{"formula": "LaNi2P2", "sg": "No. 139", "experiment": "Debye temperature = 426 K (ThCr2Si2-type body-centred tetragonal, ceramic, calorimetric, low-temperature heat capacity)", "xc": "PET-OMAD-S (machine-learned potential)", "C44 [GPa]": 83.52, "Poisson's ratio (Hill)": 0.263, "longitudinal wave velocity of the polycrystalline aggregate [km s⁻¹]": 5.438, "shear sound speed (polycrystalline) [km s⁻¹]": 3.086, "θD^el [K]": 414.9}